## half-Heusler LiZnP
PBE results
incompressibility: 64 GPa

## rhombohedral ordered PbSe0.375S0.125Te0.5 (No. 166)
MACE-MPA-0 (machine-learned potential) results
incompressibility: 41 GPa

## rhombohedral ordered InTe0.5Se0.5 (No. 160)
PET-OMat-S+D3(BJ) (machine-learned potential) results
incompressibility: 26 GPa

## Hg3ZnSe2Te2 (Cm)
PET-OMAD-S (machine-learned potential) results
incompressibility: 47 GPa

## monoclinic ordered Ga0.6Al0.4As0.8P0.2 (No. 8)
GFN1-xTB (tight binding) results
incompressibility: 63 GPa

## monoclinic ZnSnO3 (No. 12)
rigid-ion Morse (force field) results
incompressibility: 150 GPa

## tetragonal GaAlTeO6 (No. 113)
SevenNet-l3i5 (machine-learned potential) results
incompressibility: 183 GPa

## rhombohedral ordered Si0.5Ge0.1Sn0.4 (No. 160)
PBE results
incompressibility: 56 GPa

## AlCo (P4/mmm)
PET-OMat-S (machine-learned potential) results
incompressibility: 176 GPa
measured: AlCo (Pm-3m): bulk modulus = 162 GPa

## Sc4Zr2TiO12 (R-3)
SevenNet-0+D3(BJ) (machine-learned potential) results
incompressibility: 177 GPa

## orthorhombic ordered Na2Zn0.5Cd0.5S2 (No. 23)
PBEsol results
incompressibility: 30 GPa

## orthorhombic AuCu2Sn (No. 63)
PET-OMAD-S (machine-learned potential) results
incompressibility: 107 GPa